Calculated properties

With r2SCAN+rVV10, we obtain for 3R-molybdenum ditelluride a lowest optical phonon at the zone centre (negative if imaginary) of 120.3 cm⁻¹, a mean lattice thermal conductivity at 300 K of 18.43 W/(m K), a lattice thermal conductivity across the c axis at 300 K of 26.59 W/(m K) and a mean lattice thermal conductivity at 300 K with a single isotope of each element of 19.66 W/(m K). When MoTe2 (P63/mmc) is measured, the thermal conductivity is 2.5 W/(m K) (single crystal, along c, 300 K, TDTR) and the thermal conductivity is 19 W/(m K) (single crystal, in the basal plane, 300 K, beam-offset TDTR).

Calculations on ZnTeO₄ (P2/c, No. 13) ((010) in-plane biaxial strain of +3.6%) with HSE06 yield a volume of 11.7 Å³/atom.